| Crystal | Space group | Case | Method | Remark | Result | measured |
|---|---|---|---|---|---|---|
| Fe6Co3PdNi2 | Cmmm | - | DFT (PBEsol) | - | lattice parameter a 5.103 Å; b lattice parameter 15.32 Å; unit cell dimension c 3.448 Å | - |
| monoclinic HfO2 | P21/c | (001) surface, 7.9 Å film | PW91 | - | VBM depth below vacuum 7.07 eV | - |
| Föppl-structure LiO(11-20) slab | - | 7.9-Å-thick slab | HSE06@PBE | - | calculated energy gap 4.02 eV | bulk LiO (P63/mmc): optical gap 3.0 eV (powder, 295 K, UV/Vis diffuse reflectance) |
| stishovite (SiO2) | - | (001) surface plane, 6.7-Å-thick slab | DFT (PBEsol) | doubtful: it includes the strain energy of another functional's geometry | E_surf 3.15 J/m² | SiO2 (phase not stated): mean surface energy 0.287 J/m² (surface free energy in vacuo) |
| LiAg3 | I4/mmm | (100) surface, 3.9 Å film | MACE-MPA-0 (machine-learned potential) | - | E_surf 0.73 J/m² | - |
| NbNO(110) slab | I41md, no. 109 | 8.4-Å-thick slab | DFT (PBE) | - | EA 4.54 eV | - |
| InGaCdO4 | R3m, no. 160 | V_O[0] defect (next to 3 Ga), 28 atoms/cell | HSE06@PBE | - | calculated width of the largest electronic gap close to E_F 0.961 eV; calculated energy gap between occupied and unoccupied states 0.487 eV | - |
| YRu2Si2 | I4/mmm, no. 139 | V_Si[0] defect, 25 atoms/cell | r2SCAN meta-GGA | - | mean radial shift ⟨Δr⟩ of the defect's first neighbours (negative if inward) -0.075 Å; greatest distance moved by any host atom 0.091 Å | - |
| In(0001) slab | P63/mmc, no. 194 | 5.5-Å-thick slab | DFT (PBE) | - | E_surf 0.33 J/m² | In (phase not stated): mean surface energy 0.674 J/m² (high temperature, printed temperature unit doubtful) |
| InGaZnO4 | R3m, no. 160 | H_i[0] defect, 28 atoms/cell | DFT (PBEsol) | - | greatest distance moved by any host atom 0.424 Å | - |
| Ga2SeS | R3m, no. 160 | two-dimensional (2D) nanosheet, 3 ML | DFT-LDA | - | calculated lowest direct band-gap energy E_dir 1.364 eV | - |
| Hf3SnO8 | P-43m, no. 215 | Cu_i[0] defect, 24 atoms/cell | PBEsol+U | - | calculated width of the largest electronic gap close to E_F 1.434 eV; calculated energy gap between occupied and unoccupied states 0.000 eV | - |
| Sr5CaNb2O8 | I4/mmm | - | SevenNet-l3i5 (machine-learned potential) | - | formation energy per atom -2.10 eV atom⁻¹ | - |
| Cd3ZnS2Se2 | P3m1, no. 156 | Ag_Zn defect, site fraction 1/4 | PET-OMat-S (machine-learned potential) | - | energy of substitution 1.25 eV | - |
| InGa3Se3S | P3m1 | Hg substituting for Ga (next to 1 Ga and 3 Se), 8.33% Hg | PBE+D3(BJ) | doubtful | total spin moment per cell 0.220 μ_B; largest local spin magnetic moment μ_spin 0.016 μ_B | - |
| TiSnTe4(110) slab | Imma, no. 74 | 11.4-Å-thick slab | DFT (PBE) | - | E_surf 0.12 J/m² | - |